{"compound": "Ta₂Fe₃Co", "system": "(10-10) film, slab thickness of about 12 Å, indexed in the ordered cell, Fe atoms nearest the surface replaced with Ru", "method": "vdW-DF2", "work function [eV]": 4.63}
{"compound": "CoAgAl₂", "space_group": "P3̄m1", "system": "(112̄0)-oriented surface, 8.5 Å thick", "method": "r²SCAN", "work function [eV]": 4.23}
{"compound": "chalcopyrite zinc germanium arsenide", "space_group": "I4̄2d", "system": "Pb_Ge center, sublattice concentration 1/10", "method": "HSE06", "a [angstrom]": 5.724, "unit-cell edge length c [angstrom]": 11.31, "avg. dopant–NN distance (4 neighbors) [angstrom]": 2.663, "relative change in mean atomic volume [%]": 1.658}
{"compound": "CdZn₃Se₃Te", "space_group": "P3m1", "system": "(112̄0)-oriented surface, 8.2 Å thick", "method": "PBEsol", "surface formation energy [J m-2]": 0.21}
{"compound": "CaTi2O4-type magnesium aluminate", "system": "Zn_Mg center, sublattice concentration 1/6", "method": "LDA", "remark": "doubtful: it includes the strain energy of another functional's geometry", "substitutional energy [eV]": 3.17}
{"compound": "In₃Al₂N₅", "space_group": "I4̄m2", "system": "neutral V_N center (site 2 of 3), 50-atom supercell", "method": "r²SCAN", "mean radial displacement of the defect's first coordination shell (positive outward) [angstrom]": 0.033, "maximum host-atom displacement [angstrom]": 0.281}
{"compound": "Cu4O3", "space_group": "I41/amd", "system": "Ge substituting for Cu (4-fold site), 1 in 16", "method": "PBEsol", "remark": "doubtful: it relaxed to a cell whose proportions differ from the given one's by over 8%", "electronic density of states near the Fermi level (within about 0.4 eV) [states/eV per atom]": 0.421, "spin polarization near the Fermi level [%]": -3.44, "net spin magnetisation per cell [μB]": 2.098, "maximum local spin moment [μB]": 0.342}
{"compound": "Ba₆Ni₅O₁₅", "space_group": "R32", "system": "Co_Ni center (site 2 of 3), sublattice concentration 1/5", "method": "HSE06", "theoretical E_gap (HOMO-LUMO) [eV]": 1.726, "net spin magnetisation per cell [μB]": 3, "maximum local spin moment [μB]": 1.884}
{"compound": "Ba₃Sr₃Ca", "space_group": "P6₃/m", "system": "(0001)-oriented surface, 13.7 Å thick", "method": "r²SCAN", "electronic density of states near the Fermi level (within about 0.2 eV) [states/eV per atom]": 1.552}
{"compound": "SrAl2TiO6", "space_group": "C2/c", "method": "TM", "remark": "doubtful", "electron effective mass m* [m_0]": 0.66}
{"compound": "Pd₃NiSi₄", "space_group": "Pm", "system": "neutral Ni_Pd center (site 3 of 3), 32-atom cell, chemical potentials of the pure elements", "method": "r2SCAN+rVV10", "remark": "doubtful: it includes the strain energy of another functional's geometry", "formation energy [eV]": 0.21}
{"compound": "Ir₄Pt₅", "space_group": "I4/mmm", "system": "(110)-oriented surface, 11.7 Å thick", "method": "PBEsol", "electronic density of states near the Fermi level (within about 0.2 eV) [states/eV per atom]": 1.589}
{"compound": "zirconium diselenide (ZrSe₂)", "space_group": "Pca2₁", "system": "(100)-oriented surface, 6.7 Å thick", "method": "rev-vdW-DF2", "ionisation energy [eV]": 4.51, "experiment": "ZrSe2 (P-3m1): ionisation energy = 6.12 eV (single crystal, (001) face, photoemission)"}
{"compound": "V₂IrC", "space_group": "P6₃/mmc", "system": "(112̄0)-oriented surface, 4.2 Å thick", "method": "HSE06", "theoretical VBM–CBM gap [eV]": 0.00}
{"compound": "InAlPSb", "space_group": "Cm", "system": "neutral P vacancy (site 2 of 4), 32-atom cell", "method": "mBEEF", "remark": "doubtful: the moment doesn't fit the electron count, so bands are partly filled on this k-mesh", "net spin magnetisation per cell [μB]": 0.893, "maximum local spin moment [μB]": 0.094}
{"compound": "Cu₄Hg₂SiGeS₄Se₄", "space_group": "P1", "method": "r²SCAN", "heat of formation [eV atom⁻¹]": -0.38}
{"compound": "Sc₆Al₂CO", "space_group": "Fm3̄m", "system": "Si_Al center, sublattice concentration 1/8", "method": "r2SCAN+D3(BJ)+SOC", "electronic density of states near the Fermi level (within about 0.4 eV) [states/eV per atom]": 0.468}
{"compound": "ZnCo2O4", "space_group": "I41/amd", "system": "Ni substituting for Co, 1 in 8", "method": "r²SCAN", "theoretical largest energy gap near the Fermi level [eV]": 0.716, "theoretical E_gap (HOMO-LUMO) [eV]": 0.000, "experiment": "ZnCo2O4 (Fd-3m): band gap = 1.3 eV (film, x-ray photoemission and absorption with optical spectroscopy)"}
{"compound": "Hg₂ZnSeTe₂", "space_group": "Cm", "system": "(010)-oriented surface, 8.8 Å thick", "method": "PBEsol+D3", "ionisation energy [eV]": 5.21}
{"compound": "Sn₄Se₄S", "space_group": "Cm", "method": "r²SCAN", "volumetric mass density [g/cm³]": 5.620, "mean nearest-neighbour (NN) spacing [angstrom]": 2.771, "a [angstrom]": 12.95, "lattice constant b [angstrom]": 5.795, "unit-cell edge length c [angstrom]": 9.108, "angle between the a and c axes of the conventional cell [deg]": 134.6}
{"compound": "NiBiTe", "space_group": "Pmn2₁", "system": "Cu_Ni center, sublattice concentration 1/8", "method": "r2SCAN-L", "electronic density of states near the Fermi level (within about 0.4 eV) [states/eV per atom]": 0.504}
{"compound": "rock salt neptunium monophosphide", "system": "Se_P center, with 6.25% selenium", "method": "HSE06", "net spin magnetisation per cell [μB]": 61.36, "maximum local spin moment [μB]": 3.489}
{"compound": "Pt₂SnBi", "space_group": "P6̄m2", "system": "(112̄0)-oriented surface, 8.5 Å thick", "method": "r²SCAN", "remark": "doubtful", "electronic density of states near the Fermi level (within about 0.2 eV) [states/eV per atom]": 0.501}
{"compound": "K₂PbMoWO₈", "space_group": "R3m", "method": "vdW-DF", "remark": "doubtful: it includes the strain energy of another functional's geometry", "energy of mixing ΔE_mix (reference states: K₂PbMo₂O₈ and K₂PbW₂O₈, both in space group R3̄m) [meV/atom]": 0.415}
{"compound": "HfTi4C5", "space_group": "C2/m", "system": "neutral C vacancy (next to 2 Hf and 4 Ti), 30-atom cell", "method": "r²SCAN", "mean radial displacement of the defect's first coordination shell (positive outward) [angstrom]": 0.090, "maximum host-atom displacement [angstrom]": 0.134}
{"compound": "HfZr₂NbN₄", "space_group": "P4/mmm", "system": "(110)-oriented surface, 6.7 Å thick", "method": "HSE06", "work function [eV]": 2.12}
{"compound": "ScRhAs", "space_group": "Pnma", "method": "vdW-DF-C09", "electronic density of states near the Fermi level (within about 0.4 eV) [states/eV per atom]": 0.611}
{"compound": "Mg₃Ru₂Ga₃", "space_group": "P6̄2m", "method": "HSE06", "electronic density of states near the Fermi level (within about 0.4 eV) [states/eV per atom]": 0.367}
{"compound": "Ti₃Ru₄Al", "system": "(100) film, ~9 Å slab cut parallel to {110} of the cubic parent structure, with Ga occupying the outermost Al sites", "method": "PBEsol", "work function [eV]": 4.63}
{"compound": "Zr₈NO₂", "space_group": "P3̄m1", "system": "(101̄0)-oriented surface, 17.5 Å thick", "method": "LDA", "work function [eV]": 2.83}
{"compound": "cubic perovskite SrFeO3", "space_group": "Pm-3m", "system": "Rh substituting for Fe, 25% Rh", "method": "r²SCAN", "electronic density of states near the Fermi level (within about 0.4 eV) [states/eV per atom]": 0.280, "spin polarization near the Fermi level [%]": -24.12, "net spin magnetisation per cell [μB]": 12.75, "maximum local spin moment [μB]": 3.159}
{"compound": "W₅Mo₇", "space_group": "C2/m", "system": "(100)-oriented surface, 20.0 Å thick", "method": "MACE-MPA-0 (machine-learned potential)", "surface formation energy [J m-2]": 3.00}